When MgZr2Pt4Zn (#160) (R3m order with 50% unlike pairs) is calculated with DFT (PBEsol), the density of electronic states g(E) within roughly 0.4 eV on either side of the Fermi level is 0.522 states/eV per atom and the configurational energy relative to the ordered R-3m structure containing 100% unlike pairs is 60.11 meV per atom.
When Na2SrSe2 (#164) is calculated with MACE-MPA-0+D3(BJ) (machine-learned potential), the wavenumber of the lowest-lying optical phonon at the Brillouin zone centre (negative if imaginary) is 94.81 1/cm.
When Li4YSc3Te8 (C2/m) is calculated with hybrid DFT (HSE06), the average distance from the Y site to its 8 nearest neighbors is 3.139 Å.
When AlNi (C2/m) is calculated with SG4, the density of electronic states g(E) within roughly 0.2 eV on either side of the Fermi level is 0.403 states/eV per atom.
We ran DFT (PBEsol) on UCuP2 (#139) and found that its atomic volume is 15.8 A^3/atom.
We ran SevenNet-0 (machine-learned potential) on Sr4Pb3O10 (#139) and found that its wavenumber of the lowest-lying optical phonon at the Brillouin zone centre (negative if imaginary) is -101.2 1/cm.
We ran DFT (r2SCAN) on MgTiAg4 (Cmmm) (-0.75% uniaxial strain along [100]) and found that its atomic volume is 17.0 A^3/atom.
When Ba3Sr3Zn2CdIn3 (Imm2) is calculated with PET-OMAD-S (machine-learned potential), the formation enthalpy is -0.30 eV/atom.
When Li2CuPS4 (I-42m) is calculated with DFT (PBEsol), the theoretical smallest direct gap is 1.767 eV.
We ran MACE-MPA-0 (machine-learned potential) on Zr4LiC2Bi (P-6m2) and found that its arithmetic mean of the Voigt and Reuss shear moduli is 37.67 GPa, its isotropic Young's modulus in the Voigt–Reuss–Hill (VRH) scheme is 95.23 GPa, its stiffness matrix element C11 is 189.7 GPa, its stiffness matrix element C12 is 81.23 GPa, its stiffness matrix element C13 is 43.42 GPa and its stiffness matrix element C33 is 49.95 GPa.
We ran GW (G0W0 from r2SCAN) on Ga3Al3Sb2PAs3 (#8) (+3% uniaxial strain along [100], other dimensions held) and found that its theoretical smallest direct gap is 1.744 eV.
When AgC5N6H3 (#14) is calculated with MS0, the theoretical band gap is 1.88 eV.
When Y4SeTe5 (#12) (+2.4% biaxial strain in the (010) plane, other dimensions held) is calculated with hybrid DFT (HSE06), the theoretical band gap is 0.45 eV.
When KOsO3 (Pm-3m) is calculated with SG4, the atomic volume is 11.8 A^3/atom.
When ZrW4Se10 (P-3m1) is calculated with MGGAC, the density of electronic states g(E) within roughly 0.4 eV on either side of the Fermi level is 0.432 states/eV per atom.
When Fe4O5 (#87) is calculated with PET-OMat-S (machine-learned potential), the atomic volume is 11.8 A^3/atom. Experiment gives Fe4O5 (Cmcm) a volume of 9.94 Å³/atom (diffraction).
We ran BEEF-vdW on indium(I) selenide (In2Se) (#12) (remark: doubtful: it includes the strain energy of another functional's geometry) and found that its structural energy difference relative to the Pnnm form is -47.05 meV per atom.
When Hg5ZnS2Te4 (#8) is calculated with PET-OMat-S (machine-learned potential), the arithmetic mean of the Voigt and Reuss shear moduli is 14.53 GPa, the isotropic Young's modulus in the Voigt–Reuss–Hill (VRH) scheme is 38.78 GPa, the Poisson's ratio (Voigt–Reuss–Hill average) is 0.334, the polycrystalline longitudinal sound velocity is 2.867 km s⁻¹, the transverse sound velocity vt of the polycrystalline aggregate is 1.432 km s⁻¹ and the Debye temperature derived from elastic moduli is 150.5 K.
We ran BLYP on Pt2CuAl4 (#166) (remark: doubtful: it includes the strain energy of another functional's geometry) and found that its formation enthalpy is -0.81 eV/atom.
When TiFeNiZn (F-43m) is calculated with WC, the atomic volume is 11.9 A^3/atom.
We ran SCAN on BaAgInGa2 (#44) and found that its density of electronic states g(E) within roughly 0.2 eV on either side of the Fermi level is 0.383 states/eV per atom.
When C10H6S2 (#2) is calculated with rVV10, the hole effective mass (harmonic mean over directions) is 3.204 mₑ.
We ran MACE-MPA-0 (machine-learned potential) on Sn3Se4 (#55) (remark: doubtful: it relaxed to a cell whose proportions differ from the given one's by over 8%) and found that its atomic volume is 30.7 A^3/atom.
We ran hybrid DFT (HSE06) on Ti8AgPdZn2 (#139) (-0.5% uniaxial strain along [001]) and found that its theoretical band gap is 0.00 eV.